Calculated properties

rev-vdW-DF2 gives a 2D slab of 1T'-tungsten ditelluride [P2₁/m, no. 11] (1 layer) a calculated band gap Eg of 0.00 eV. When WTe2 (1T' monolayer, Pmn21) is measured, the band gap is 0.06 eV (monolayer, film, ARPES).
DFT-HSE06 gives a LiNi₂Si(110) slab [Fm3̄m, no. 225] (9.7 Å film) a calculated band gap Eg of 0.00 eV.
TM gives NiPS [P21/c] (remark: doubtful: it includes the strain energy of another functional's geometry) an E_form of -0.38 eV atom⁻¹.
DFT-HSE06 gives the (110) surface of Co3Pt4Cu [P4/mmm] (5.7 Å film) (remark: doubtful: the cells may be in different spin or electronic states, so their differences needn't come from the stated change) a work function Φ of 4.87 eV.
r2SCAN+rVV10 gives P substituting for Se in CsCrSe2 [R-3m] (1 in 14) (remark: doubtful: it includes the strain energy of another functional's geometry) a ΔE_sub of 2.00 eV.
optB86b-vdW predicts that In₂PAs [Pmn2₁, no. 31] (remark: doubtful: it includes the strain energy of another functional's geometry) has an E_form of -0.18 eV atom⁻¹.
DFT-PBEsol predicts that the (100) surface of YCuS2 [Pnma] (6.6 Å film) has a surface energy of 0.57 J/m2.
optB88-vdW predicts that a dihafnium nitride(010) slab [Pnnm, no. 58] (8.2 Å film) (remark: doubtful: it includes the strain energy of another functional's geometry) has a surface energy of 2.67 J/m2.
DD-RSH-CAM gives GeS2 [Pc] a calculated widest gap in the density of states around EF of 4.388 eV and a calculated occupied-unoccupied gap of 4.388 eV. Experimentally, GeS2 (phase not stated) has a band gap of 3.4 eV.
DFT-PBEsol gives a nitrogen-on-sulfur substitution (site 1 of 3) in BaCaGeS₄ [P2₁/m, no. 11] (1 in 16) a total magnetization of the cell of 1 μ_B and a maximum local spin moment of 0.465 μ_B.
PET-OMat-S (machine-learned potential) predicts that BaSrIr₂Rh₄In₈ [P2/m, no. 10] has a cell volume per atom of 22.6 Å³ per atom.
DFT (LDA) predicts that the (11-20) surface of Rh3Co4 [R-3m] (3.9 Å film) has a calculated band gap Eg of 0.00 eV.
HSE06+D3 predicts that a sheet of Mg2SeI2 [R-3m] (2 layers) has an average nearest-neighbour interatomic distance of 2.815 angstrom, a vertical distance between the top and bottom atoms of 16.63 angstrom and a mean interlayer distance of 10.14 angstrom.
MACE-MPA-0 (machine-learned potential) gives a Cs₃NaTe₄(010) slab [Immm, no. 71] (12.9 Å film) a surface energy of 0.25 J/m2.
mBEEF gives neutral interstitial hydrogen in Ta₃Mo₅ [Im3̄m, no. 229] (32-atom cell) a D(E) averaged from about 0.4 eV below to about 0.4 eV above EF of 0.542 states/eV per atom.
DFT-r2SCAN gives a zirconium-on-ytterbium substitution (20-fold site) in YbCuAl₂ [C2/m, no. 12] (1 in 9) a cell length a of 9.329 angstrom, a unit-cell parameter b of 5.390 angstrom, a unit-cell parameter c of 8.910 angstrom, an avg. dopant–NN distance (20 neighbors) of 3.272 angstrom and an atomic volume change ΔΩ/Ω0 of -1.282 %.
DFT-PBEsol gives Sb substituting for Si (next to 3 Co and 1 Ni) in Hf2CoNiSi2 [R3m] (1 in 8) a ΔE_sub of -0.18 eV.
DFT-PBEsol gives a mercury-on-thallium substitution in thallium bromide [P6₃/mmc, no. 194] (1 in 18) a total magnetization of the cell of 1 μ_B and a maximum local spin moment of 0.376 μ_B.
DFT-r2SCAN gives BaSr₃Au₈Al₄Sn₄ [I4mm, no. 107] a density of 9.065 g/cm^3, an average nearest-neighbour interatomic distance of 2.792 angstrom, a mean interatomic distance between barium and its 17 nearest neighbouring atoms of 3.584 angstrom and a mean interatomic distance between strontium and its 17 nearest neighbouring atoms of 3.557 angstrom.
HSEsol gives the (10-11) surface of Al4HfZr2C6 [R-3m] (8.6 Å film) a calculated band gap Eg of 0.00 eV.
HISS predicts that a ScSbSe(110) slab [P4/nmm, no. 129] (5.4 Å film) has a calculated band gap Eg of 0.00 eV.
DFT-r2SCAN predicts that Ta₃Mo₈ [C2/m, no. 12] has a cell length a of 13.16 angstrom, a unit-cell parameter b of 4.505 angstrom and a unit-cell parameter c of 6.952 angstrom.
DFT-r2SCAN predicts that a manganese-on-tellurium substitution in paratellurite (tellurium dioxide) (1 in 16) (remark: doubtful) has a ΔE_sub of -1.18 eV.
r2SCAN+SOC gives Se substituting for P in Ba4P2S [I41/amd] (1 in 8) (remark: doubtful: it includes the strain energy of another functional's geometry) a ΔE_sub of -1.44 eV.
DFT-HSE06 gives a SrCuBiS₃(001) slab [P2₁/m, no. 11] (8.4 Å film) a calculated smallest direct gap of 2.517 eV.
DFT-HSE06 predicts that a gold-on-palladium substitution in Ta₃Pd₂ [I4/mmm, no. 139] (10% Au) has a D(E) averaged from about 0.4 eV below to about 0.4 eV above EF of 0.533 states/eV per atom.
DFT-PBEsol predicts that an Y₃Rh₂In(110) slab [P4/mmm, no. 123] (9.5 Å film) (remark: doubtful) has a D(E) averaged from about 0.2 eV below to about 0.2 eV above EF of 0.781 states/eV per atom.
DFT-HSE06 gives a selenium-on-phosphorus substitution in a sheet of germanium phosphide (1 in 24) a ΔE_sub of 0.87 eV.
DFT-PBEsol predicts that GaPS₃Se [P1, no. 1] has a cell volume per atom of 22.9 Å³ per atom.
HSEsol gives an Ir₅Pt(100) slab [Cmmm, no. 65] (5.8 Å film) a D(E) averaged from about 0.2 eV below to about 0.2 eV above EF of 0.995 states/eV per atom.
MACE-MPA-0 (machine-learned potential) predicts that MgLaCuP₂ [P3m1, no. 156] has a B0 of 75 GPa.
OFR2 gives a lanthanum-on-strontium substitution in SrCa₂Cu₂ [P4/mbm, no. 127] (1 in 6) (remark: doubtful: it includes the strain energy of another functional's geometry) a ΔE_sub of -0.20 eV.